Computed values

r²SCAN0 run on CaB₂SnO₆ [R-3, rhombohedral], neutral H interstitial defect (Hᵢ), 40-atom cell finished: theoretical widest band gap in the vicinity of the Fermi level = 3.141 eV, theoretical highest occupied to lowest unoccupied eigenvalue gap = 2.714 eV, net spin magnetization integrated over the cell = 1 μ_B, largest atomic spin magnetic moment = 0.437 μ_B
hybrid DFT (HSE06) run on SrSi2-type BaSi₂, neutral native Si interstitial (Siᵢ), 24-atom cell finished: theoretical widest band gap in the vicinity of the Fermi level = 0.348 eV, theoretical highest occupied to lowest unoccupied eigenvalue gap = 0.348 eV; vs measured: undoped BaSi2 (orthorhombic BaSi2 type, Pnma): band gap 1.3 eV (300 K, indirect)
hybrid DFT (HSE06) run on WMo3Se2Te6 [Cm], neutral Se-on-Te antisite (site 4 of 6), 24-atom cell finished: theoretical widest band gap in the vicinity of the Fermi level = 0.868 eV, theoretical highest occupied to lowest unoccupied eigenvalue gap = 0.868 eV
DFT (r2SCAN) run on Al₆BP₇ [R3m, rhombohedral], neutral missing P atom (V_P) (site 4 of 7), 56-atom cell (remark: doubtful) finished: theoretical widest band gap in the vicinity of the Fermi level = 0.312 eV
hybrid DFT (HSE06) run on AlB2PAs2 [Imm2], neutral P-on-As antisite, 30-atom cell finished: theoretical widest band gap in the vicinity of the Fermi level = 1.369 eV, theoretical highest occupied to lowest unoccupied eigenvalue gap = 1.369 eV
GW (G0W0 from HSE06) run on BeZn₃S₂Se₂ [Cmm2, orthorhombic], neutral missing Se atom (V_Se), 32-atom cell finished: theoretical widest band gap in the vicinity of the Fermi level = 3.577 eV, theoretical highest occupied to lowest unoccupied eigenvalue gap = 3.577 eV
DSH run on kaliochalcite (KH₃Cu₂S₂O₁₀) (remark: doubtful) finished: theoretical widest band gap in the vicinity of the Fermi level = 8.351 eV
hybrid DFT (HSE06) run on Ga2Al3Sb5 [I-4m2], neutral Sb interstitial, 30-atom cell finished: theoretical widest band gap in the vicinity of the Fermi level = 0.250 eV, theoretical highest occupied to lowest unoccupied eigenvalue gap = 0.000 eV
HSE12 run on In₅AlPSb₅ [P1, triclinic], substitutional Ga on the In site (Ga_In) (site 2 of 5), 1 in 20 finished: theoretical widest band gap in the vicinity of the Fermi level = 0.645 eV, theoretical highest occupied to lowest unoccupied eigenvalue gap = 0.645 eV
hybrid DFT (HSE06) run on SnGeSi4 [Pm] finished: theoretical widest band gap in the vicinity of the Fermi level = 0.528 eV, theoretical highest occupied to lowest unoccupied eigenvalue gap = 0.528 eV
DFT (r2SCAN) run on MnPd₂O₆ [P-31m, trigonal], neutral missing O atom (V_O), 27-atom cell finished: theoretical widest band gap in the vicinity of the Fermi level = 0.569 eV, theoretical highest occupied to lowest unoccupied eigenvalue gap = 0.569 eV
hybrid DFT (HSE06) run on SbS₂, substitutional Te on the S site (Te_S) (next to 1 Sb) in a sheet, 1 in 20 (remark: doubtful: the cells may differ in a second way, such as a distortion that only some of them made, so their differences needn't come from the stated change) finished: theoretical widest band gap in the vicinity of the Fermi level = 2.202 eV, theoretical highest occupied to lowest unoccupied eigenvalue gap = 2.202 eV
hybrid DFT (HSE06) run on chalcopyrite ZnSiAs₂ [I-42d, tetragonal] finished: theoretical widest band gap in the vicinity of the Fermi level = 1.770 eV, theoretical highest occupied to lowest unoccupied eigenvalue gap = 1.770 eV; vs measured: band gap 1.7 eV (chalcopyrite, 300 K, direct)
hybrid DFT (HSE06) run on orthorhombic perovskite KNbO₃, substitutional Sn on the Nb site (Sn_Nb), 1 in 8 finished: theoretical widest band gap in the vicinity of the Fermi level = 3.370 eV, theoretical highest occupied to lowest unoccupied eigenvalue gap = 0.000 eV, largest atomic spin magnetic moment = 0.073 μ_B
PBEsol+D3(BJ) run on Cd₃ZnSe₃Te [R3m, rhombohedral] finished: theoretical widest band gap in the vicinity of the Fermi level = 0.446 eV, theoretical highest occupied to lowest unoccupied eigenvalue gap = 0.446 eV
hybrid DFT (HSE06) run on Tl₂SeBr₆ [I4/m, tetragonal], neutral antisite Se on the Br sublattice (Se_Br) (site 1 of 2), 36-atom cell (remark: doubtful: the run may have ended in a false, metastable or unconverged electronic or spin state) finished: theoretical widest band gap in the vicinity of the Fermi level = 1.849 eV, theoretical highest occupied to lowest unoccupied eigenvalue gap = 0.000 eV, largest atomic spin magnetic moment = 0.506 μ_B
hybrid DFT (HSE06) run on Zn₆SeTe₅ [Pm, monoclinic], neutral missing Te atom (V_Te) (site 4 of 5), 24-atom cell finished: theoretical widest band gap in the vicinity of the Fermi level = 1.217 eV, theoretical highest occupied to lowest unoccupied eigenvalue gap = 1.217 eV
hybrid DFT (HSE06) run on spinel CdIn₂O₄, substitutional Mo on the In site (Mo_In), 1 in 8 (remark: doubtful: the moment doesn't fit the electron count, so bands are partly filled on this k-mesh) finished: theoretical widest band gap in the vicinity of the Fermi level = 2.125 eV, theoretical highest occupied to lowest unoccupied eigenvalue gap = 0.000 eV, net spin magnetization integrated over the cell = 2.75 μ_B, largest atomic spin magnetic moment = 1.845 μ_B
DFT (PBEsol) run on GdNbO4 [C2/c], Ir substituting for Nb, 1 in 4 finished: theoretical widest band gap in the vicinity of the Fermi level = 0.986 eV, theoretical highest occupied to lowest unoccupied eigenvalue gap = 0.000 eV; vs measured: undoped GdNbO4 (monoclinic fergusonite, C2/c): band gap 4.93 eV (powder, UV-vis diffuse reflectance)
hybrid DFT (HSE06) run on In₄GaP₃Sb₂ [F222, orthorhombic] finished: theoretical widest band gap in the vicinity of the Fermi level = 0.517 eV, theoretical highest occupied to lowest unoccupied eigenvalue gap = 0.517 eV
MN12-SX run on RhTe₆I₃ [R-3c, rhombohedral] finished: theoretical widest band gap in the vicinity of the Fermi level = 1.575 eV, theoretical highest occupied to lowest unoccupied eigenvalue gap = 1.575 eV
hybrid DFT (HSE06) run on Na₂BiInSe₄ [P2/m, monoclinic], substitutional Pb on the Na site (Pb_Na) (site 2 of 2), 8.33% Pb finished: theoretical widest band gap in the vicinity of the Fermi level = 0.989 eV, theoretical highest occupied to lowest unoccupied eigenvalue gap = 0.000 eV
hybrid DFT (HSE06) run on FeAl2 [Fddd] (remark: doubtful: the cells may be in different spin or electronic states, so their differences needn't come from the stated change) finished: theoretical widest band gap in the vicinity of the Fermi level = 0.785 eV
revPBE0+SOC run on Pb2CdS2Se [P1] (remark: doubtful: it relaxed to a cell whose proportions differ from the given one's by over 8%) finished: theoretical widest band gap in the vicinity of the Fermi level = 2.243 eV, theoretical highest occupied to lowest unoccupied eigenvalue gap = 2.243 eV
DSH run on Ba2SrS3 [P-3m1] finished: theoretical widest band gap in the vicinity of the Fermi level = 4.046 eV, theoretical highest occupied to lowest unoccupied eigenvalue gap = 4.046 eV
hybrid DFT (HSE06) run on MgAl₂Se₄ [I-4, tetragonal], neutral missing Se atom (V_Se), 56-atom cell finished: theoretical widest band gap in the vicinity of the Fermi level = 3.226 eV, theoretical highest occupied to lowest unoccupied eigenvalue gap = 3.226 eV
MGGAC run on Ga₃Al₃P₂As₄ [Pmm2, orthorhombic] finished: theoretical widest band gap in the vicinity of the Fermi level = 2.127 eV, theoretical highest occupied to lowest unoccupied eigenvalue gap = 2.127 eV
r²SCAN+rVV10 run on La₂Hf₃O₉ [I23, cubic], neutral missing O atom (V_O) (site 2 of 2), 28-atom cell finished: theoretical widest band gap in the vicinity of the Fermi level = 2.525 eV, theoretical highest occupied to lowest unoccupied eigenvalue gap = 0.439 eV
hybrid DFT (HSE06) run on vacancy-ordered double perovskite Cs₂TeBr₆ [Fm-3m, cubic] finished: theoretical widest band gap in the vicinity of the Fermi level = 2.656 eV, theoretical highest occupied to lowest unoccupied eigenvalue gap = 2.656 eV; vs measured: optical gap 2.68 eV (powder, UV-visible absorption)
hybrid DFT (HSE06) run on Sc₃In₂GaN₆ [Amm2, orthorhombic], neutral missing Sc atom (V_Sc) (site 3 of 3), 24-atom cell finished: theoretical widest band gap in the vicinity of the Fermi level = 1.159 eV, theoretical highest occupied to lowest unoccupied eigenvalue gap = 0.000 eV
GW (G0W0 from HSE06) run on YTiNO₂ [I2₁2₁2₁, orthorhombic], neutral missing Ti atom (V_Ti), 40-atom cell (remark: doubtful) finished: theoretical widest band gap in the vicinity of the Fermi level = 1.827 eV
DFT (LDA) run on chalcopyrite CuAlSe₂ [I-42d, tetragonal], substitutional Nb on the Cu site (Nb_Cu), 1 in 10 finished: theoretical widest band gap in the vicinity of the Fermi level = 0.705 eV, theoretical highest occupied to lowest unoccupied eigenvalue gap = 0.000 eV; vs measured: undoped CuAlSe2 (chalcopyrite, I-42d): band gap 2.71 eV